CuVSSe in Pmm2, #25 was studied in MACE-MPA-0 (machine-learned potential), where its average volume per atom equals 20.4 Å³ per atom. Within DFT (PBEsol), pyrochlore Cd2Ta2O7 ((110) plane strained biaxially by +3%) is found to have an average volume per atom of 13.3 Å³ per atom. Measurements on unstrained Cd2Ta2O7 (Fd-3m) find a volume of 12.71 Å³/atom (diffraction). YHf2Zr intermetallic in Pmm2, #25 (under uniaxial strain of +1.2% in the [001] direction) was studied in DFT (PBEsol), where its average volume per atom equals 23.7 Å³ per atom. Within SevenNet-l3i5 (machine-learned potential), CoNi3Cu8 in Pm-3m is found to have an arithmetic mean of the Voigt and Reuss shear moduli of 1.97 GPa, a Hill Young's modulus EH of 5.88 GPa, a C11 of 127.3 GPa, a C12 of 125.0 GPa, a C44 of 2.80 GPa and a Poisson's ratio (Hill) of 0.492.